- Cd3Zn4Te7 [#1], neutral missing Cd atom (v_Cd) (site 3 of 3), 42 atoms per supercell, pure elements as reference: optB88-vdW (remark: doubtful: it includes the strain energy of another functional's geometry) energy of formation 1.98 eV
- MoPd9Ag2 [P4/mmm], neutral O interstitial, 24-atom cell, from the pure elements: optB88-vdW (remark: doubtful: it includes the strain energy of another functional's geometry) energy of formation -0.05 eV
- MgAl2O4 spinel, Pt-for-Mg substitution (Pt_Mg), 1 in every 8 substituted: GGA-PBEsol ΔE_sub 8.85 eV
- V4AuCuC2 [#187], Ni-for-Cu substitution (Ni_Cu), 1 in every 4 substituted: GGA-PBEsol ΔE_sub -0.30 eV
- Cs2SrSn2S4 [#12], (110) surface plane, 7.9 Å thick layer: PET-OMat-S (machine-learned potential) surface energy σ 0.14 J/m²
- ZrCo2As2 [P4/nmm], (100) surface, 5.9 Å film: r²SCAN mean density of states in a window of roughly ±0.2 eV centred on EF 0.606 states/eV per atom, DOS spin polarization near EF -26.76 %, highest spin moment of any atom 1.201 Bohr magnetons
- In2Al4N3P3 [#1], neutral In-on-Al antisite defect (In_Al) (site 1 of 4), 24 atoms per supercell, pure elements as reference: DFT-LDA (remark: doubtful: it includes the strain energy of another functional's geometry) energy of formation 2.10 eV
- AlInN2 [Cmmm]: r²SCAN+D3(BJ) excess enthalpy over a mechanical mixture of P42/mnm AlN and P42/mnm InN 46.35 meV atom⁻¹
- Y3Ir2NiAl3 [#157], neutral Al self-interstitial (Al_i), 27 atoms per supercell, pure elements as reference: PET-OMAD-S (machine-learned potential) energy of formation 2.26 eV
- ZrCuGa [#216], (110) surface plane, 6.3 Å thick layer: HSE mean density of states in a window of roughly ±0.2 eV centred on EF 0.585 states/eV per atom
- K2PbSn2Se4 [#12]: HISS+SOC calculated VBM–CBM gap 1.16 eV
- HfZr2Pd [#123]: r²SCAN-L mean density of states in a window of roughly ±0.4 eV centred on EF 0.960 states/eV per atom
- LaTaO4 [Cmc21], Mo substituting for La, 1 in 4: GGA-PBEsol calculated largest eigenvalue gap in the neighborhood of the Fermi level 2.281 eV, calculated ε(lowest unoccupied) − ε(highest occupied) 0.495 eV
- ilmenite-type CaSnO3, Ti-for-Sn substitution (Ti_Sn), 1 in every 8 substituted: r²SCAN0 calculated largest eigenvalue gap in the neighborhood of the Fermi level 6.192 eV, calculated ε(lowest unoccupied) − ε(highest occupied) 6.192 eV [experimental value: undoped CaSnO3 (R-3): band gap 4.4 eV (powder, optical absorption)]
- V2WFe [Fm-3m], neutral W vacancy, 32-atom cell: r²SCAN average outward relaxation of the first-neighbor shell around the defect -0.094 Å, maximum displacement of a host atom from its unrelaxed position 0.094 Å
- Sr2Ca2Mg [I4/mmm]: mBEEF mean density of states in a window of roughly ±0.2 eV centred on EF 0.945 states/eV per atom
- delafossite CuAlO2 [#166], Ir-for-Al substitution (Ir_Al), 1 in every 7 substituted: vdW-DF3-opt2 (remark: doubtful: it includes the strain energy of another functional's geometry) ΔE_sub 6.84 eV
- V3Zn3Al [#176], (0001) surface plane, 8.7 Å thick layer: r²SCAN mean NN distance 2.575 Å, slab thickness d between the centres of the outermost atoms 6.913 Å, min. internuclear distance 2.461 Å
- Sb2AsS2 [#12], Zn-for-S substitution (Zn_S) (3-fold site), 25% Zn-doped: r²SCAN+D3(BJ) calculated largest eigenvalue gap in the neighborhood of the Fermi level 0.355 eV, calculated ε(lowest unoccupied) − ε(highest occupied) 0.355 eV
- LaPtPdIn [#187], Ag-for-Pt substitution (Ag_Pt), 1 in every 8 substituted: WC (remark: doubtful: it includes the strain energy of another functional's geometry) ΔE_sub 1.05 eV
- IrCuAl2 [#67], Pb-for-Ir substitution (Pb_Ir), 1 in every 8 substituted: rMS-RPBEl mean density of states in a window of roughly ±0.4 eV centred on EF 0.277 states/eV per atom
- Ti4AuC2Sb [P-6m2], (11-20) surface, 7.8 Å film: GGA-PBEsol work function Φ 3.95 eV
- Sr4YSe5 [#87], S-for-Se substitution (S_Se) (next to 4 Sr and 2 Y), 1 in every 15 substituted: r²SCAN ΔE_sub -0.19 eV
- UHg2 [#191], (10-10) surface plane, 17.6 Å thick layer: WC (remark: doubtful: it includes the strain energy of another functional's geometry) surface energy σ 1.15 J/m²